Task: estimate the DFT (PBE) result for monoclinic Zr₂SiGe [P2₁/m, no. 11].
Answer: lattice constant a 5.364 angstrom, unit-cell parameter b 3.858 angstrom, c 7.080 angstrom and conventional unit-cell parameter β 90.24 degrees

Task: estimate the DFT (PBEsol) result for cubic Cs₂LiInCl₆ [Fm3̄m, no. 225].
Answer: lattice constant a 10.21 angstrom

Task: estimate the DFT (PBEsol) result for orthorhombic HfZrC₂ [Pmmn, no. 59].
Answer: lattice constant a 3.280 angstrom, unit-cell parameter b 4.638 angstrom and c 6.560 angstrom

Task: estimate the DFT-LDA result for hexagonal LiCu₂Sn [P6₃/mmc, no. 194].
Answer: lattice constant a 4.207 angstrom, c 7.433 angstrom, density 7.366 g/cc, avg. NN distance rNN 2.453 angstrom and separation of the closest pair of atoms 2.385 angstrom
Experimentally, LiCu2Sn (P63/mmc) has a = 4.307, c = 7.62 Å (powder X-ray diffraction).

Task: estimate the rVV10 result for gallium at the germanium position (Ga_Ge) (site 1 of 2) in trigonal ScGe₂SbTe₅ [P3m1, no. 156] (substitution level 1/8).
Answer: lattice constant a 4.278 angstrom, c 17.34 angstrom, ⟨d⟩ from the doped site to its 6 NNs 3.080 angstrom and atomic volume change ΔΩ/Ω0 0.038 %

Task: estimate the r2SCAN meta-GGA result for arsenic at the selenium position (As_Se) (site 2 of 2) in trigonal Cd₃S₂Se [P3m1, no. 156] (16.7% As-doped).
Answer: lattice constant a 4.203 angstrom, c 20.82 angstrom, ⟨d⟩ from the doped site to its 4 NNs 2.590 angstrom and atomic volume change ΔΩ/Ω0 -0.129 %

Task: estimate the DFT (PBE) result for tetragonal Cs₂PbSnBr₆ [P4/mmm, no. 123].
Answer: lattice constant a 5.949 angstrom, c 11.88 angstrom, density 4.230 g/cc, avg. NN distance rNN 3.201 angstrom and average distance between Pb and its 6 nearest neighbours 2.986 angstrom

Q: What does PBE+D3(BJ) give for trigonal Ga₂SeS [P3m1, no. 156]?
A: The lattice constant a is 3.694 angstrom, the c is 15.62 angstrom, the density is 4.505 g/cc, the avg. NN distance rNN is 2.418 angstrom and the mean interlayer d-spacing is 7.812 angstrom.

Task: estimate the DFT (PBEsol) result for zinc at the aluminum position (Zn_Al) (site 1 of 3) in orthorhombic NbWAl₆ [Cmmm, no. 65] (substitution level 1/24).
Answer: lattice constant a 5.375 angstrom, unit-cell parameter b 8.417 angstrom, c 5.378 angstrom, ⟨d⟩ from the doped site to its 12 NNs 2.786 angstrom and atomic volume change ΔΩ/Ω0 -0.347 %

Q: What does DFT (PBE) give for trigonal HfTiN₂ [P3̄m1, no. 164]?
A: The lattice constant a is 3.077 angstrom, the c is 5.414 angstrom, the density is 9.517 g/cc, the avg. NN distance rNN is 2.216 angstrom and the separation of the closest pair of atoms is 2.199 angstrom.

Task: estimate the DFT (PBEsol) result for phosphorus at the nitrogen position (P_N) in WC-type NbN (substitution level 1/18).
Answer: lattice constant a 2.962 angstrom, c 2.881 angstrom, ⟨d⟩ from the doped site to its 6 NNs 2.340 angstrom and atomic volume change ΔΩ/Ω0 2.695 %

Task: estimate the DFT (PBE) result for barium at the potassium position (Ba_K) (site 2 of 2) in tetragonal KO₃ [I4/mcm, no. 140] (substitution level 1/8).
Answer: lattice constant a 8.761 angstrom, c 7.236 angstrom, ⟨d⟩ from the doped site to its 8 NNs 2.819 angstrom and atomic volume change ΔΩ/Ω0 -0.583 %

Task: estimate the r2SCAN meta-GGA result for a substitutional phosphorus dopant (P_Sn) in alpha-Sn (substitution level 1/32).
Answer: lattice constant a 6.546 angstrom, ⟨d⟩ from the doped site to its 4 NNs 2.673 angstrom and atomic volume change ΔΩ/Ω0 -0.999 %

Q: What does DFT (PBE) give for monoclinic SnSiO₄ [C2, no. 5]?
A: The lattice constant a is 13.29 angstrom, the unit-cell parameter b is 5.080 angstrom, the c is 9.242 angstrom, the density is 2.997 g/cc, the avg. NN distance rNN is 1.741 angstrom and the conventional unit-cell parameter β is 131.5 degrees.

Q: What does DFT (PBEsol) give for lithium at the nickel position (Li_Ni) (next to 4 Mn and 8 Ni) in tetragonal MnFeNi₆ [P4/mmm, no. 123] (-2% equibiaxial strain parallel to (001), Li doping level 16.7%)?
A: The lattice constant a is 3.429 angstrom, the c is 7.170 angstrom, the ⟨d⟩ from the doped site to its 12 NNs is 2.481 angstrom and the atomic volume change ΔΩ/Ω0 is 0.157 %.

Task: estimate the r2SCAN meta-GGA result for Sn substituting for Ga in SrGaAl2Si [P-3m1] (1 in 8).
Answer: lattice constant a 4.190 angstrom, c 15.44 angstrom, ⟨d⟩ from the doped site to its 4 NNs 2.734 angstrom and atomic volume change ΔΩ/Ω0 1.060 %